How well do first-principles methods describe NaBaPdH3 (P63/mmc)?

Lattice constant c: expt.: 6.061 Å (single crystal, 150 K, single-crystal X-ray diffraction) | calculated: DFT (PBE) 6.198 Å
Lattice constant a: expt.: 6.049 Å (single crystal, 150 K, single-crystal X-ray diffraction) | calculated: DFT (PBE) 6.089 Å